In the lab, LaS (Fm-3m) shows a volume of 24.24 Å³/atom (diffraction). r2SCAN+D4 predicts that rock-salt LaS has an atomic volume of 25.2 Å3/atom. LDA predicts that B2NSb (P3m1) has an atomic volume of 11.4 Å3/atom. PBE gives CaHfH6 (R-3m) an atomic volume of 7.6 Å3/atom. PET-OMat-S (machine-learned potential) gives WNb2VO8 (Pm) (remark: doubtful: it relaxed to a cell whose proportions differ from the given one's by over 8%) an atomic volume of 12.0 Å3/atom. LDA gives CuPt-ordered In2AsSb (R3m) (-1.6% biaxial strain in the (11-20) plane) an atomic volume of 30.3 Å3/atom. PBE+D3(BJ) predicts that Mo3ReS5Se3 (Pm) (-1% uniaxial strain along [010]) has an atomic volume of 18.0 Å3/atom. SevenNet-0+D3(BJ) (machine-learned potential) predicts that CsKMgSe2 (P-4m2) has an atomic volume of 34.6 Å3/atom. PBEsol gives TaWCN (P3m1) an atomic volume of 10.6 Å3/atom.